DFT results

K3ErI6 in Fm-3m, #225 was studied in HSE06 hybrid DFT, where its largest on-site spin moment equals 2.929 Bohr magnetons.
HfTi4C2N3 in R3m, #160 was studied in PET-OMat-S (machine-learned potential) (remark: without LO-TO splitting), where its top zone-centre optical mode equals 672 cm⁻¹.
Sn2LiAg3H4 in C2, #5 was studied in PET-OMat-S (machine-learned potential), where its mean atomic volume equals 15.2 Å³ per atom.
Within GGA-PBE, CuAlAsBr in I212121, #24 (remark: without LO-TO splitting) is found to have a top zone-centre optical mode of 385 cm⁻¹.
Within GLLB-SC, rock-salt magnesium monoxide (+2.4% biaxial strain parallel to (001)) is found to have a calculated lowest direct band-gap energy E_dir of 7.858 eV. Experiment gives unstrained MgO (Fm-3m) a band gap of 7.8 eV (direct).
Within GGA-PBEsol, titanium in Fm-3m, #225 is found to have a mean atomic volume of 16.7 Å³ per atom. In the lab, Ti (P63/mmc) shows a volume of 17.64 Å³/atom (diffraction).
B2 silver monofluoride (+2% biaxial strain parallel to (001), zero out-of-plane strain) was studied in GGA-PBEsol (remark: without LO-TO splitting), where its top zone-centre optical mode equals 131 cm⁻¹. When unstrained AgF (Fm-3m) is measured, the zone-centre TO phonon is 176 cm⁻¹ (low temperature).
Within GGA-PBE, WMoS4 in P-6m2, #187 (uniaxially strained by -2% along [1-100]) is found to have a calculated band gap of 0.82 eV. When unstrained WMoS4 (alloy, P63/mmc) is measured, the band gap is 1.4 eV (photoluminescence at ambient conditions).